DFT results

[r²SCAN] MgNi4Al6SiO16 (No. 122): average volume per atom = 9 Å³/atom
[r2SCAN+rVV10] Sn2MoO4 (P42/m): average volume per atom = 15 Å³/atom
[r2SCAN+rVV10] GaSe (Iba2): average volume per atom = 23 Å³/atom; vs measured: GaSe (P63/mmc): volume 24.13 Å³/atom (diffraction)
[r²SCAN] In2MoO6 (No. 60): average volume per atom = 12 Å³/atom